Computed values

crystal	space group	case	method	remark	result	experimental value
AlB2-type scandium diboride	P6/mmm	-	HSE06 hybrid DFT	-	mean atomic volume 10.0 Å³ per atom	volume = 10.08 Å³/atom (diffraction)
intermetallic Ca<sub>2</sub>ZnNi<sub>2</sub>	Immm	(100)-plane biaxial strain: +1.6%, cell clamped out of plane	SevenNet-l3i5 (machine-learned potential)	without LO-TO splitting	highest phonon wavenumber at q = 0 (without LO–TO splitting) 208 cm^-1	-
Y2Ge	R-3m	-	DFT (PBEsol)	without LO-TO splitting	highest phonon wavenumber at q = 0 (without LO–TO splitting) 180 cm^-1	-
cesium cyanide	Pmmn	-	DFT (PBEsol)	-	mean atomic volume 30.2 Å³ per atom	-
WFe<sub>3</sub>Si<sub>2</sub> (tungsten iron silicide)	P4/mmm	-0.75% [100] uniaxial strain	DFT-LDA	-	electronic density of states near the Fermi level (within about 0.2 eV) 0.550 states/eV per atom	-
MgAl<sub>2</sub>Te<sub>4</sub> (magnesium aluminum telluride)	P-42m	fixed MgGa<sub>2</sub>Te<sub>4</sub> cell	HSE06 hybrid DFT	-	theoretical band gap 2.30 eV	-
intermetallic Cu<sub>5</sub>In	P-6m2	-	DFT-LDA	-	electronic density of states near the Fermi level (within about 0.2 eV) 0.255 states/eV per atom	-
Hg2InAlI4	P1	-	DFT (PBEsol)	-	mean atomic volume 36.6 Å³ per atom	-
BaLaTe<sub>2</sub> (barium lanthanum telluride)	P4/mmm	-	r2SCAN meta-GGA	-	theoretical band gap 0.00 eV	-
GeH	R-3m	on the lattice of SiH	HSE06+D3	-	theoretical minimum vertical band gap 2.572 eV	-
intermetallic Y<sub>2</sub>Pt<sub>2</sub>Ag	Immm	-	PET-OMat-S (machine-learned potential)	-	Hill shear modulus 23.43 GPa; Young's modulus E in the Hill approximation 65.34 GPa; Poisson's ratio (Voigt–Reuss–Hill average) 0.394; longitudinal wave speed c<sub>L</sub> in a polycrystal 3.593 km/s; polycrystalline transverse sound velocity 1.502 km/s; θ<sub>D</sub> from elastic constants 181.6 K	-
Al1 Ga3 P2 Sb2	Amm2	-	DFT (PBEsol)	-	mean atomic volume 24.2 Å³ per atom	-
H1 La1 O2	P2<sub>1</sub>/m	-	HSE06 hybrid DFT	-	theoretical minimum vertical band gap 5.649 eV	-
Ba2AgMg	Amm2	-	HSE06 hybrid DFT	-	electronic density of states near the Fermi level (within about 0.2 eV) 0.688 states/eV per atom; mean Fermi velocity ⟨v<sub>F</sub>⟩ 3.982 10⁵ m/s; Hill shear modulus 6.96 GPa; Young's modulus E in the Hill approximation 18.15 GPa; Poisson's ratio (Voigt–Reuss–Hill average) 0.305; longitudinal wave speed c<sub>L</sub> in a polycrystal 2.476 km/s	-
Al3 B2 N5	R3m	-	r2SCAN meta-GGA	-	mean atomic volume 8.7 Å³ per atom	-
Ge1 Hg2 Si1 Te2	Pm	-	DFT-LDA	-	mean atomic volume 24.4 Å³ per atom	-
titanium(II) sulfide	P6<sub>3</sub>/mmc	+3% shear deformation between [11-20] and [1-100]	PET-OMat-S (machine-learned potential)	-	strain-induced change in total energy 3.225 meV atom⁻¹; stress in shear 2.357 GPa	-
Ga7 In1 S2 Se6	P3m1	-2% [11-20] uniaxial strain	rVV10	-	mean atomic volume 25.1 Å³ per atom	-
CsTlIn<sub>2</sub>I<sub>4</sub> (cesium thallium indium iodide)	P2/m	+1% [010] uniaxial strain	DFT (PBEsol)	-	strain-induced change in total energy 0.112 meV atom⁻¹; uniaxial stress σ (positive in tension) 0.082 GPa	-
Al5PAsSb3	Imm2	at 1 GPa	HSE06 hybrid DFT	-	theoretical band gap 1.52 eV	-
Sr<sub>2</sub>CrNbO<sub>6</sub> (strontium chromium niobium oxide)	C2/m	+3% [010] uniaxial strain	DFT (PBEsol)	not the ground state; without LO-TO splitting	highest phonon wavenumber at q = 0 (without LO–TO splitting) 792 cm^-1	-
ordered Ga<sub>0.5</sub>In<sub>0.5</sub>As	R-3m	-	DFT (PBEsol)	without LO-TO splitting	highest phonon wavenumber at q = 0 (without LO–TO splitting) 148 cm^-1	-
Ti3WAl2	P4/mmm	-	r2SCAN+SOC	-	electronic density of states near the Fermi level (within about 0.2 eV) 0.611 states/eV per atom	-
As2 La6 P1 Sb3	C2/m	-	rev-vdW-DF2	-	electronic density of states near the Fermi level (within about 0.4 eV) 0.212 states/eV per atom; mixing enthalpy with respect to R-3m La<sub>2</sub>AsSb and R-3m La<sub>2</sub>PSb 1.148 meV atom⁻¹	-